Simulation summary

monoclinic ordered GaP₀.₆As₀.₄ (Cm), 2 GPa
functional: MACE-MPA-0 (machine-learned potential)
volume: 21 Å³ per atom

tetragonal CaMgO₂ (P4/nmm)
functional: rigid-ion Morse (force field)
volume: 13 Å³ per atom

orthorhombic InAl₃P₃As (Pmm2)
functional: MACE-MPA-0 (machine-learned potential)
volume: 23 Å³ per atom

monoclinic InB₃Sb₄ (Cm)
functional: r²SCAN
volume: 22 Å³ per atom

Nb2RuN (P-6m2)
functional: HSE
volume: 13 Å³ per atom

orthorhombic Mg₂OS (Pmmn), 2 GPa
functional: vdW-DF2
volume: 15 Å³ per atom

trigonal In₄GaAlN₆ (P3m1)
functional: GFN1-xTB (tight binding)
volume: 16 Å³ per atom

monoclinic AgCu₃O₂ (P2)
functional: GGA-PBEsol
volume: 14 Å³ per atom

rhombohedral BaTiO₃
functional: GGA-PBEsol
volume: 13 Å³ per atom
observed: volume = 12.84 Å³/atom (diffraction)

orthorhombic Ga₅NP₃As (Imm2)
functional: PET-OMAD-S (machine-learned potential)
volume: 19 Å³ per atom

chalcopyrite AgAlSe2 (I-42d), -2% uniaxial strain along [100]
functional: r²SCAN
volume: 25 Å³ per atom
observed: unstrained AgAlSe2 (I-42d): volume = 23.83 Å³/atom (diffraction)

tetragonal InGaAsP (P4̄m2), +0.75% uniaxial deformation along [001]
functional: HSE
volume: 24 Å³ per atom

cubic perovskite SrSiO₃, -2.4% uniaxial deformation along [110]
functional: rigid-ion Morse (force field)
volume: 10 Å³ per atom
observed: unstrained SrSiO3 (C2/c): volume = 14.87 Å³/atom (293 K, diffraction)

trigonal Zr₂S (P3̄m1)
functional: HSE12s
volume: 20 Å³ per atom

tetragonal WRu₂Ni (P4/mmm), +2% uniaxial deformation along [001]
functional: optB86b-vdW
volume: 13 Å³ per atom

rhombohedral Cs₃Au₃P₂ (R3̄m), +0.75% uniaxial deformation along [112̄0]
functional: SCAN+rVV10
volume: 32 Å³ per atom

tetragonal Cd₄SnSe₅ (I4/mmm), -2% uniaxial deformation along [110]
functional: LDA
volume: 22 Å³ per atom

orthorhombic ordered BaSe₀.₇₅Te₀.₂₅ (Pmmm)
functional: rev-vdW-DF2
volume: 39 Å³ per atom

rhombohedral In₄NAs₂Bi (R3m)
functional: GGA-PBEsol
volume: 27 Å³ per atom

tetragonal ordered Ba₀.₂₅Sr₀.₇₅S (P4/mmm)
functional: LDA
volume: 27 Å³ per atom

trigonal HgZn₇S₄Se₄ (P3m1)
functional: GGA-PBEsol
volume: 21 Å³ per atom

hexagonal BaZn₅ (P6/mmm)
functional: PET-OMat-S (machine-learned potential)
volume: 22 Å³ per atom

monoclinic In₂Ge₂O₇, +1% equibiaxial strain in (001)
functional: r²SCAN
volume: 13 Å³ per atom
observed: unstrained In2Ge2O7 (C2/m): volume = 12.54 Å³/atom (diffraction)

tetragonal ordered InP₀.₈Sb₀.₂ (I4̄)
functional: GGA-PBEsol
volume: 27 Å³ per atom

trigonal Mg₂SiO₄ (P3̄m1), -1.2% uniaxial deformation along [11̄00]
functional: r²SCAN
volume: 10 Å³ per atom
observed: unstrained Mg2SiO4 (Pnma): volume = 10.37 Å³/atom (diffraction)

rhombohedral Ga (R3̄m), 3 GPa
functional: LDA
volume: 20 Å³ per atom
observed: Ga (Cmcm) at ambient pressure: volume = 18.68 Å³/atom (257 K, diffraction)

monoclinic Zn₃Sb₆SeS₂ (Cm)
functional: r2SCAN+D3(BJ)
volume: 28 Å³ per atom

trigonal TaTiN (P3̄m1)
functional: GGA-PBEsol
volume: 13 Å³ per atom

cubic Ca₃GeO₅ (P4̄3m)
functional: r2SCAN+D3(BJ)-ATM
volume: 14 Å³ per atom

tetragonal Ti₂SiPTe₂ (P4̄m2)
functional: HSE06+D3(BJ)
volume: 18 Å³ per atom

Cu2Hg2In2Te3S3 (P1)
functional: r2SCAN+D4
volume: 27 Å³ per atom

GaAlNP (Cc)
functional: TM
volume: 15 Å³ per atom